Hf$_4$TiC$_5$ (space group R$\bar{3}$m, rhombohedral); SCAN (remark: doubtful: it includes the strain energy of another functional's geometry); formation energy -1.1 eV/atom
ZrTiTe4 (space group P2/m), sheet, 1 layer; PBE+D3(BJ); formation energy -0.6 eV/atom
SiH (space group P$\bar{3}$m1, trigonal), nanosheet, 1 layer; r²SCAN+D3(BJ); formation energy 0.1 eV/atom
Fe$_4$Ni (space group C2/m, monoclinic); PBE (remark: doubtful: it includes the strain energy of another functional's geometry); formation energy 0.0 eV/atom
BaSrO$_2$ (space group P4/mmm, tetragonal); MACE-MPA-0 (machine-learned potential); formation energy -2.7 eV/atom
NiCo2S4 (space group Fd-3m); MACE-MPA-0 (machine-learned potential); formation energy -0.5 eV/atom
As2Sb2SeTe5 (space group Pm), sheet, 1 layer; PBE+D3 (remark: doubtful: it includes the strain energy of another functional's geometry); formation energy 0.0 eV/atom
Pb$_6$SSe$_5$ (space group C2/m, monoclinic); LDA (remark: doubtful: it includes the strain energy of another functional's geometry); formation energy -0.5 eV/atom
Cr3Si-type Nb$_3$Al; rVV10 (remark: doubtful: it includes the strain energy of another functional's geometry); formation energy -0.2 eV/atom; vs observed: formation enthalpy = -77 kJ/mol (powder, 298 K, Knudsen effusion vapour pressure)
PtPdGeSi (space group P2$_1$/m, monoclinic); SevenNet-0 (machine-learned potential); formation energy -0.6 eV/atom
GaAlBi$_2$ (space group P3m1, trigonal); PBE+D3 (remark: doubtful: it includes the strain energy of another functional's geometry); formation energy 0.1 eV/atom
HfZrTi$_2$O$_8$ (space group P2, monoclinic); LDA (remark: doubtful: it includes the strain energy of another functional's geometry); formation energy -3.6 eV/atom
α-AgF$_2$, nanosheet, 1 layer; rev-vdW-DF2; formation energy -1.0 eV/atom
InSbSTe$_2$ (space group R3m, rhombohedral); PBEsol+D3 (remark: doubtful: it includes the strain energy of another functional's geometry); formation energy -0.2 eV/atom
CdBrI (space group P3m1), sheet, 1 layer; PBE+D3; formation energy -0.9 eV/atom
TaNbC$_2$ (space group R$\bar{3}$m, rhombohedral); LDA; formation energy -0.7 eV/atom
cubic SrSi$_2$; PET-MAD-S 1.6 (machine-learned potential); formation energy -0.4 eV/atom; vs observed: SrSi2 (I41/amd): formation enthalpy = -120.9 kJ/mol (298 K, Knudsen effusion mass spectrometry and weight loss)
SrAgAs (space group P6$_3$/mmc, hexagonal); PBE (remark: doubtful: it includes the strain energy of another functional's geometry); formation energy -0.8 eV/atom
Sn$_5$GeN$_8$ (space group Pm, monoclinic); r2SCAN; formation energy 0.2 eV/atom
CaBi$_2$ (space group Cmcm, orthorhombic); LDA (remark: doubtful: it includes the strain energy of another functional's geometry); formation energy -0.6 eV/atom
Hf$_2$Ni$_2$Al (space group P4/mbm, tetragonal); MACE-MPA-0 (machine-learned potential); formation energy -0.6 eV/atom
AlInGa2S6 (space group R3, rhombohedral); PBE+D3(BJ); formation energy -0.8 eV/atom
CsRbTl$_2$Bi$_4$O$_8$ (space group C2, monoclinic); LDA (remark: doubtful: it relaxed to a cell whose proportions differ from the given one's by over 8%); formation energy -1.2 eV/atom
epsilon-InSe (space group P$\bar{6}$m2, hexagonal); PBE+D3(BJ); formation energy -0.5 eV/atom; vs observed: InSe (phase not stated): formation enthalpy = -28.2 kcal/mol (298 K, combustion calorimetry)
Al8PAs7 (space group Cm); revPBE; formation energy -0.5 eV/atom
Sc$_2$Pt$_3$Si$_2$ (space group Pbam, orthorhombic); PBE; formation energy -1.2 eV/atom
BiSbTe$_3$ (space group R3m, rhombohedral); revPBE+D3(BJ) (remark: doubtful: it includes the strain energy of another functional's geometry); formation energy -0.2 eV/atom
Ge$_5$Si$_9$ (space group R3m, rhombohedral); SCAN (remark: doubtful: it includes the strain energy of another functional's geometry); formation energy 0.0 eV/atom
Zr3N2 (space group R-3c); PBE (remark: doubtful: it includes the strain energy of another functional's geometry); formation energy -1.4 eV/atom
Mg$_5$ZnS$_2$Se$_3$Te (space group Pm, monoclinic); LDA (remark: doubtful: it includes the strain energy of another functional's geometry); formation energy -1.1 eV/atom
Na$_3$AsSe$_4$ (space group P$\bar{4}$2$_1$c, tetragonal); LDA (remark: doubtful: it includes the strain energy of another functional's geometry); formation energy -0.7 eV/atom
TiGa3 (space group Pm-3m); r2SCAN; formation energy -0.3 eV/atom